- Mg5ZnO6 (P-3m1), +2.25% biaxial strain in the (0001) plane: PBEsol volume per atom 9.7 A^3/atom
- ZrSe (P4/nmm): HSE06 volume per atom 20.4 A^3/atom
- AgCNS (No. 160): rev-vdW-DF2 volume per atom 22.6 A^3/atom; vs measured: AgCNS (C2/c): volume 18.00 Å³/atom (293 K, diffraction)
- Mo₄AlGeC₂ (No. 187): optPBE-vdW volume per atom 13.6 A^3/atom
- TiRuAl₅ (No. 123): SCAN volume per atom 15.9 A^3/atom
- zincblende gallium(III) antimonide (No. 216): PBEsol volume per atom 28.5 A^3/atom
- LaTaN₂O (No. 26): WC volume per atom 13.1 A^3/atom
- Na₃LiSr₂O₄ (No. 8), -1% biaxial strain in the (100) plane: r2SCAN volume per atom 14.4 A^3/atom
- AgCdIrH6 (F-43m): N12 volume per atom 8.9 A^3/atom
- FeAl₂Si (No. 194): r2SCAN volume per atom 13.1 A^3/atom
- discandium trisulfide (Sc₂S₃) (No. 12): PBEsol volume per atom 20.6 A^3/atom
- CoMn (Pm-3m): MEAM (force field) volume per atom 11.4 A^3/atom
- HfTi₂Pt₄Sb₄ (No. 121): PBE0-1/3+SOC volume per atom 21.4 A^3/atom
- gallium monophosphide (GaP) (No. 136): r2SCAN volume per atom 21.4 A^3/atom; vs measured: GaP (F-43m): volume 20.24 Å³/atom (diffraction)
- LiYS₂ (No. 141): PET-OMat-S (machine-learned potential) volume per atom 20.6 A^3/atom
- MgZnRh2N2 (P4/mmm): WC volume per atom 11.9 A^3/atom
- AgCuGa₂Te₃S (No. 8): LDA volume per atom 25.0 A^3/atom
- Co₈SiGe₃ (No. 221): r2SCAN (remark: doubtful) volume per atom 12.8 A^3/atom
- HfTaGe (No. 46): LDA volume per atom 17.2 A^3/atom
- CaIrSn (P4/nmm), -1.5% biaxial strain in the (001) plane: HSE06 volume per atom 22.7 A^3/atom
- InGa₃NP₂As (No. 25), -3% biaxial strain in the (001) plane: LDA volume per atom 18.4 A^3/atom
- TeAsCl (No. 186): HSE06+D3 volume per atom 26.8 A^3/atom
- Pb4STe3 (R3m): PET-OMat-S (machine-learned potential) (remark: doubtful: it relaxed to a cell whose proportions differ from the given one's by over 8%) volume per atom 43.5 A^3/atom
- BaAg2Si2 (I4/mmm), +1% biaxial strain in the (110) plane: PBEsol volume per atom 21.1 A^3/atom
- InAl₃As₄ (No. 156): r2SCAN volume per atom 24.2 A^3/atom
- Rb₂AgBr₃Cl (No. 38): HSE06 volume per atom 37.9 A^3/atom
- Cd5Se3Te2 (Imm2): r2SCAN volume per atom 31.3 A^3/atom
- magnesium fluorotitanate (MgTiF₆) (No. 225): PBEsol volume per atom 14.2 A^3/atom
- In₂AlAsSb₂ (No. 156), +2% biaxial strain in the (0001) plane: r2SCAN volume per atom 31.9 A^3/atom
- LaYPd₂ (No. 38): r2SCAN+SOC volume per atom 23.9 A^3/atom
- W₃SnS₆Se₂ (No. 156): HSE06+D3(BJ) volume per atom 18.3 A^3/atom
- Ca₂AuAg (No. 123): HSE06 volume per atom 25.2 A^3/atom